DFT results

GGA-PBE gives ordered Na0.5Li0.5CrS2 (Imma) a ρ_calc of 3.23 g/cc, an energy relative to the most stable decomposition products of 40 meV atom⁻¹ and a cohesive energy (E_coh) of 3.85 eV atom⁻¹.
r2SCAN+U predicts that MnVO(PO4) (C2/c) has a maximum local moment m_max of 4.21 Bohr magnetons, a magnetisation μ0M of 0.00 T and a FM stabilisation energy against the most favourable competing order of -50 meV per magnetic atom.
r²SCAN predicts that Mg3Cd3Bi4 (Pm) has a magnetic moment per atom of 0.0 μB/atom.
r2SCAN+rVV10 predicts that BaGe2Te2 (P-3m1) has a ρ_calc of 4.99 g/cc, a cohesive energy (E_coh) of 3.66 eV atom⁻¹ and a DOS at EF of 0.154 per eV per atom.
r2SCAN+rVV10 predicts that CsBaAs2P5 (P21/m) (no spin) has a cell volume per atom of 32 Å3/atom.
r²SCAN predicts that ThSi2-type barium digermanide has a ρ_calc of 5.55 g/cc, an energy relative to the most stable decomposition products of 49 meV atom⁻¹, a cohesive energy (E_coh) of 3.85 eV atom⁻¹ and a DOS at EF of 0.37 per eV per atom. When it is measured, the density is 5.6 g/cm³ (alpha-ThSi2 type, high-pressure phase, measured density).
r2SCAN+U predicts that manganous ferrite (C2/m) (remark: the magnetic order is undecided) has a magnetic moment per atom of 0.4 μB/atom. In the lab, MnFe2O4 (spinel, Fd-3m) shows a saturation moment per atom of 0.714 μB (0 K).
r²SCAN gives La2IrSi (I4_1md) a formation energy of -0.8 eV atom⁻¹.
HSE gives BaAg2SiS4 (I-42m) a calculated band gap of 2.0 eV. Measurements on BaAg2SiS4 (I-42m) find a band gap of 2.2 eV (powder, diffuse reflectance).
r2SCAN+rVV10 predicts that Ca5Ac4C2 (Immm) has a ρ_calc of 4.40 g/cc and a cohesive energy (E_coh) of 3.82 eV atom⁻¹.
GGA-PBE gives copper silver sulfide (Cmcm) a cell volume per atom of 19 Å3/atom. Experimentally, it has a volume of 18.00 Å³/atom (diffraction).
GGA-PBE predicts that RbAlGeO4 (Cc) has a calculated band gap of 3.7 eV.